Calculated properties

Crystal & Space group & Case & Method & Remark & Result & lab value \\
\hline
ordered Sn₀.₂Si₀.₈Te₀.₈Se₀.₂ & No. 160 & - & vdW-DF-cx & - & magnetic moment 0.00 μB per atom & - \\
Sr4Sb2Te & I-42d & (100) surface & r2SCAN meta-GGA & perhaps lowered by a distortion & surface energy 0.54 J/m² & - \\
InSn3Te4 & P4/mmm & - & r²SCAN+rVV10 & - & volume 31.2 Å³ per atom & - \\
β-triboron silicide & - & - & r²SCAN+rVV10 & - & volume 10.2 Å³ per atom & - \\
orthorhombic GeS & Pnma & - & optB88-vdW & - & volume 21.7 Å³ per atom & volume = 20.48 Å³/atom (diffraction) \\
SnPbTe₂ & No. 123 & interstitial cadmium & the study of a defect (r²SCAN+rVV10, against HSE06's band edges) & - & defect's formation energy in mid-gap, under the growth that favours it 1.77 eV; interstitial's formation energy in mid-gap, from its element 1.30 eV & - \\
Nb₂CSe₂ & No. 164 & - & vdW-DF-cx & - & volume 16.9 Å³ per atom & - \\
SnSc₅(010) surface & No. 63 & - & r2SCAN meta-GGA & - & surface energy 1.13 J/m² & - \\
ordered Mg₀.₁₂₅Zn₀.₈₇₅SnAs₂(105) surface & No. 82 & - & r2SCAN meta-GGA & - & surface energy 0.76 J/m² & - \\
FeSbTe & No. 14 & - & r2SCAN meta-GGA & - & volume 21.4 Å³ per atom & - \\
Pb₃GeTe₄ & No. 123 & - & HSE06 hybrid DFT & - & computed least direct gap 0.92 eV & - \\
In₂BaSb₄ & No. 14 & - & r²SCAN+rVV10 & - & density 5.45 g/cm³; energy above competing phases 87 meV/atom; cohesive energy 3.09 eV/atom & In2BaSb4 (orthorhombic, Pnma): density = 6.327 g/cm³ (calculated from lattice parameters) \\
InZn₃AgS₅ & No. 1 & - & an optimally tuned hybrid with spin-orbit coupling & - & computed band gap 2.92 eV & - \\
Cd₄CuSe₅ & No. 119 & face: (1 1 10) & r²SCAN+rVV10 & - & share of the equilibrium shape on {1 1 10} 62 % & - \\
Zr2TaB6 & P6/mmm & - & r2SCAN meta-GGA & - & bulk modulus 266 GPa & - \\
YCoGa & Pnma & - & r2SCAN meta-GGA & - & density 6.62 g/cm³; energy above competing phases 52 meV/atom; cohesive energy 4.35 eV/atom; states at Fermi level 0.59 per eV per atom & - \\
Nd3B2N4 & Immm & neutral N vacancy, N-rich & r2SCAN meta-GGA & - & formation energy 3.21 eV & - \\
ZrGa₈Ge₃Br₃₂ & No. 12 & - & rev-vdW-DF2 & - & volume 32.2 Å³ per atom & - \\
GaLaOS₂ & No. 57 & - & HSE06 hybrid DFT & - & computed band gap 3.04 eV & band gap = 3.0 eV (diffuse reflectance) \\
Ta₁₂BiGd₃O₃₆ & No. 8 & - & HSE06 hybrid DFT & - & computed band gap with spin-orbit coupling 4.42 eV & - \\
SnPd₅Si & No. 123 & - & r2SCAN meta-GGA & - & energy of the cheapest swap of two unlike atoms 2.05 eV & - \\
silver(I) sulfide (Ag₂S) & No. 63 & (010) slab & r²SCAN+rVV10 & - & surface energy 0.50 J/m² & - \\
Al₄Ga₂O₉ & No. 12 & - & HSE06 hybrid DFT & - & computed least direct gap 5.65 eV; density 4.48 g/cm³; energy above competing phases 9 meV/atom & - \\
LiCu2PS4 & I-42m & - & HSE06 hybrid DFT & - & computed least direct gap 2.86 eV & - \\
Ti₇ThPb₈O₃₂ & No. 42 & - & HSE06 hybrid DFT & - & computed band gap 2.46 eV & - \\
NiTa₂Se₄ & No. 164 & - & r²SCAN+rVV10 & - & exfoliation energy 24.9 meV/Å² & - \\
BiK₃Cl₆ & No. 84 & - & r²SCAN+rVV10 & - & magnetic moment 0.00 μB per atom & - \\
Ca4Ag3In & R-3m & - & DFT-LDA & - & bulk modulus 48 GPa & - \\
Al₃Co₄Fe & No. 229 & - & r2SCAN meta-GGA & - & mean energy of a set of vacancies 1.71 eV & - \\
SrCaLaBiO6 & Pc & - & r2SCAN meta-GGA & - & formation energy -2.65 eV per atom & - \\
copper vanadium selenide (Cu₃VSe₄) & No. 121 & - & r2SCAN meta-GGA & - & density 5.58 g/cm³; energy above competing phases 148 meV/atom; cohesive energy 3.74 eV/atom & - \\
Cu₁₅Sr₈TlO₁₆ & No. 12 & - & HSEsol & - & computed band gap 2.22 eV & - \\